1. Y₂Sb, film, in (001) orientation,, thickness ~8 Å, Sc replacing the outermost Y atoms: HSE12s computed energy gap 0.00 eV
2. BeZnSn₂As₄ (I4̄), (100) slab, film thickness 11.4 Å: HSE06 computed energy gap 1.38 eV
3. TiNi₈ (I4/mmm), (110) slab, film thickness 15.8 Å: r2SCAN computed energy gap 0.00 eV
4. ordered Zr₀.₅Ti₀.₅B₂ (P6/mmm), (112̄0) slab, film thickness 7.7 Å: r²SCAN+D3(BJ) computed energy gap 0.00 eV
5. Ba3Pd7In2 (C2/m), (100) surface, 4.7 Å film: HSE06 computed energy gap 0.00 eV
6. Tl₂Te₃ (C2/c), (010) slab, film thickness 6.5 Å: PBEsol computed energy gap 0.54 eV [lab value: bulk Tl2Te3 (C2/c): band gap 0.7 eV (single crystal, conductivity and Hall effect)]
7. BaPdSbO₆ (P312), (112̄0) slab, film thickness 7.9 Å: HSE06 computed energy gap 0.00 eV
8. ordered CuInSe₁.₇₅S₀.₂₅ (Imm2): PBEsol computed energy gap 0.00 eV